With r²SCAN, we obtain for Fe5N4 in R3m an average volume per atom of 11 Å^3/atom. With r²SCAN, we obtain for K2LiAlF6 in P4/mmm an average volume per atom of 12 Å^3/atom. As measured, K2LiAlF6 (Fm-3m) has a volume of 12.06 Å³/atom (diffraction). Calculations on Sc2Te3 in Fddd with r²SCAN yield an average volume per atom of 30 Å^3/atom. As measured, it has a volume of 29.41 Å³/atom (298 K, diffraction). With r2SCAN+rVV10, we obtain for MoBrCl2 in Cmc21 an average volume per atom of 25 Å^3/atom.